Computed values

According to DFT-PBEsol, tetragonal Mn2Cu3 (I4/mmm) (+0.5% [100] uniaxial strain) has a volume of 12.3 Å³ per atom.

At the MACE-MPA-0 (machine-learned potential) level, orthorhombic FeMnPtNi (Pmmm) shows a volume of 13.1 Å³ per atom.

Measurements on unstrained ZnO (P63mc) find a volume of 11.90 Å³/atom (293 K, diffraction). At the SevenNet-l3i5+D3(BJ) (machine-learned potential) level, B1 zinc monoxide (-1% [110] uniaxial strain) shows a volume of 9.9 Å³ per atom.

Experimentally, Eu3Ni4Ga4 (I-43m) has a volume of 19.21 Å³/atom (diffraction). At the PBE+U level, Eu3Ni4Ga4 (I-43m) shows a volume of 19.4 Å³ per atom.

In experiments on HfN (Fm-3m), the volume is 11.53 Å³/atom (diffraction). According to DFT (LDA), rock-salt hafnium(III) nitride (Fm-3m) has a volume of 11.1 Å³ per atom.

At the SevenNet-l3i5 (machine-learned potential) level, hexagonal ordered Ge1.5Si1.5N4 (P-6) shows a volume of 11.6 Å³ per atom.

Experiment gives Mo4GaSe8 (F-43m) a volume of 20.28 Å³/atom (300 K, diffraction). At the MACE-MPA-0 (machine-learned potential) level, cubic Mo4GaSe8 shows a volume of 21.0 Å³ per atom.

According to SevenNet-l3i5 (machine-learned potential), rhombohedral ordered Hf0.2Ti0.8N (R-3m) has a volume of 10.0 Å³ per atom.

According to PET-OMat-S (machine-learned potential), tetragonal Cd3Ag2Cu7 (P-4m2) has a volume of 15.1 Å³ per atom.

At the PET-OMat-S (machine-learned potential) level, tetragonal barium ferroniobate (P4/mmm) (+2.4% [001] uniaxial strain) (remark: not the ground state) shows a volume of 14.2 Å³ per atom.

At the DFT-PBEsol level, orthorhombic TaBi2VO10 (Amm2) shows a volume of 17.1 Å³ per atom.

Measurements on unstrained SiC (P3m1) find a volume of 10.33 Å³/atom (diffraction). At the PET-OMat-S (machine-learned potential) level, 21R-carborundum (R3m) ((0001)-plane biaxial strain: -0.8%) shows a volume of 10.3 Å³ per atom.

At the PBE+D3(BJ) level, orthorhombic BiIr2NbS8 (Pmn21) ((001)-plane biaxial strain: +1%) shows a volume of 20.1 Å³ per atom.

At the DFT-PBEsol level, tetragonal ordered SrTi0.5Zr0.5O3 (P4/mmm) (external pressure of 1.5 GPa) shows a volume of 12.9 Å³ per atom.

At the MACE-MPA-0 (machine-learned potential) level, monoclinic CoPdNi2Si8 (Cm) ((010)-plane biaxial strain: +0.8%) shows a volume of 14.1 Å³ per atom.

At the MACE-MPA-0 (machine-learned potential) level, tetragonal SrPbRu2O6 (I-42m) ((100)-plane biaxial strain: +0.8%) shows a volume of 12.8 Å³ per atom.